First-principles data

Experiment gives YZn2 (Imma) a formation enthalpy of -143.8 kJ/mol, or -0.4968 eV/atom (powder, 298 K, zinc vapour pressure by dew point). According to mBEEF, YZn2 (space group Fd-3m) has a heat of formation of -0.39 eV atom⁻¹.
At the LAK level, TaRuFeZn (space group F-43m) shows a density of states N(E) averaged over approximately EF ± 0.2 eV of 0.947 states/eV per atom, a mean carrier speed at the Fermi energy of 2.741 10⁵ m/s, a spin polarization near the Fermi level of -36.82 % and a maximum local spin moment of 2.575 Bohr magnetons.